AgBiSiSe4 (space group C2, #5), ordered C2 structure
functional: PET-OMAD-S (machine-learned potential)
max. Γ phonon freq. (computed cell): 435.7 1/cm
ΔE vs. I-4 order: 15.66 meV per atom

lithiotantite (LiTa3O8)
functional: optB88-vdW
electron effective mass: 1.74 mₑ

KBiSTe (space group R3m, #160), ordered R3m structure with 50% unlike-atom pairs
functional: PET-OMAD-S+D3(BJ) (machine-learned potential)
E_form: -0.75 eV/atom

InCl3, freestanding sheet, with the lattice vectors of InBr3
functional: HSE06
calculated minimum direct energy gap: 4.897 eV

ZrPd6Bi (space group P4/mmm)
functional: HSE06
calculated band gap Eg: 0.00 eV

Ti4CoAu (space group P4/mmm, #123)
functional: r²SCAN
density of electronic states g(E) within roughly 0.2 eV on either side of the Fermi level: 0.550 states/eV per atom
spin polarization near the Fermi level: 7.39 %
maximum site-projected spin moment: 1.182 Bohr magnetons

C6H5I2N (space group P212121, #19), biaxially strained by +1% in the (010) plane
functional: CHGNet 0.3.0+D3(BJ) (machine-learned potential)
remark: doubtful: it relaxed to a cell whose proportions differ from the given one's by over 8%
E(ε) − E(0): 0.076 meV per atom
average in-plane normal stress (+ tensile, − compressive): 0.077 GPa

MnFe3Co2Ni2 (space group Amm2, #38)
functional: MEAM (force field)
atomic volume: 11.5 Å³/atom

GaAl3SbAs3 (space group P3m1, #156)
functional: HSE06
calculated minimum direct energy gap: 0.722 eV

Co2BO3F (space group R-3c, #167)
functional: r²SCAN
remark: not the ground state
stiffness matrix element C44: 4.20 GPa
maximum site-projected spin moment: 2.566 Bohr magnetons
ν_VRH: 0.423

HfNbSnS6 (space group R3)
functional: r2SCAN+SOC
density of electronic states g(E) within roughly 0.2 eV on either side of the Fermi level: 0.241 states/eV per atom

C2H7N3O2 (space group P-1, #2), P = 1 GPa
functional: rev-vdW-DF2
remark: doubtful
hole effective mass (harmonic mean over directions): 3.264 mₑ

Zr2VS2Se4 (space group P3m1, #156)
functional: rVV10
stiffness matrix element C13: 15.07 GPa
stiffness matrix element C33: 43.80 GPa
stiffness matrix element C44: 12.05 GPa
maximum site-projected spin moment: 1.281 Bohr magnetons
ν_VRH: 0.259

wurtzite-stannite Cu2ZnGeSe4, biaxially strained by +0.8% in the (100) plane
functional: r²SCAN
calculated minimum direct energy gap: 0.167 eV
observed: unstrained Cu2ZnGeSe4 (I-4): band gap 1.38 eV (powder, diffuse reflectance)

MnFeCo3PtNi2 (space group P2/m, #10)
functional: TM
density of electronic states g(E) within roughly 0.2 eV on either side of the Fermi level: 0.910 states/eV per atom
spin polarization near the Fermi level: -34.84 %
maximum site-projected spin moment: 3.132 Bohr magnetons

Sr3Al3Si2SbO14 (space group P321, #150)
functional: MACE-MPA-0 (machine-learned potential)
atomic volume: 13.2 Å³/atom